According to PET-MAD-S 1.6 (machine-learned potential), K2TaNbO6 (space group P4/mmm) (-0.5% biaxial strain in the (110) plane) has a strain energy of 0.703 meV/atom and an average in-plane stress (tensile positive) of -1.767 GPa.
According to r2SCAN meta-GGA, ZrV3Si8 (space group Cm, No. 8) has a computed bandgap energy of 0.00 eV.
At the PW91 level, Bi3As5 (space group R3m, No. 160) shows a computed bandgap energy of 0.00 eV.
At the r2SCAN meta-GGA level, HfTaSiGe (space group Pm, No. 6) (remark: doubtful: it includes the strain energy of another functional's geometry) shows an E_form of -0.47 eV/atom.
In the lab, CdSe (P63mc) shows a volume of 28.05 Å³/atom (diffraction). According to revPBE, wurtzite CdSe (space group P63mc) has a mean atomic volume of 30.5 Å^3/atom.
At the DFT (PBE) level, an atomically thin sheet of SnGeRhVTe6 (+2.4% biaxial strain in its plane) shows a maximum site-projected spin moment of 1.806 μ_B, a strain energy of 9.420 meV/atom and a mean normal membrane stress (tension positive) of 1.511 N/m.
At the DFT (PBE) level, Ge2OF5 (space group C2/m, No. 12) shows an incompressibility of 65 GPa.
According to PBEsol+D3, 2H-tin disulfide (space group P-3m1, No. 164) has a mean atomic volume of 21.9 Å^3/atom.
According to MACE-MPA-0 (machine-learned potential), ordered GeS0.8Se0.2 (space group Immm, No. 71) has a lowest zone-center optical phonon frequency (negative if imaginary) of -93.57 cm-1.
In experiments on Nb (Im-3m) at ambient pressure, the volume is 18.56 Å³/atom (diffraction). According to DFT (PBEsol), bcc niobium (at 15 GPa) has a mean atomic volume of 16.3 Å^3/atom.
Experiment gives Ti (P63/mmc) a shear modulus of 45 GPa (298 K, annealed). Experiment gives Ti (hcp, P63/mmc) a Young's modulus of 116 GPa (293 K). At the DFT-LDA level, Ti (titanium) (space group Fm-3m, No. 225) shows a mean density of states in a window of roughly ±0.2 eV centred on E_F of 1.587 states/eV per atom, a mean Fermi velocity ⟨v_F⟩ of 3.770 10⁵ m/s, a polycrystalline shear modulus in the Voigt-Reuss-Hill approximation of 33.44 GPa, a VRH-averaged elastic modulus E of 91.89 GPa, an elastic tensor component C11 of 141.2 GPa and an elastic tensor component C12 of 111.8 GPa.
At the DFT-LDA level, ScIn3Ga2As6 (space group Cm, No. 8) (remark: doubtful: it includes the strain energy of another functional's geometry) shows an E_form of -0.31 eV/atom.
At the DFT (PBEsol) level, Al3NP2 (space group C222, No. 21) (-1% uniaxial strain along [100]) shows a strain energy of 0.566 meV/atom and a uniaxial stress (+ tensile, − compressive) of -1.070 GPa.
According to GFN1-xTB (tight binding), ordered MoS0.5Se1.5 (space group P3m1, No. 156) (-1.5% biaxial strain in the (0001) plane) (remark: doubtful: it relaxed to a cell whose proportions differ from the given one's by over 8%) has a computed minimum direct band gap of 1.077 eV.
At the rigid-ion Morse (force field) level, hexagonal zinc metatitanate (-2.4% biaxial strain in the (11-20) plane) shows a mean atomic volume of 10.0 Å^3/atom.
According to DFT (PBEsol), NiAs-type nickel bismuthide has a mean density of states in a window of roughly ±0.2 eV centred on E_F of 0.636 states/eV per atom, a mean Fermi velocity ⟨v_F⟩ of 6.206 10⁵ m/s, an orientationally averaged unscreened plasma frequency of 6.492 eV, a free-carrier plasma energy in the ab plane of 6.798 eV, an intraband plasma energy for polarisation parallel to the c axis of 5.832 eV and a mean ρ_0 × λ over crystal directions of 8.726 10⁻¹⁶ Ω m².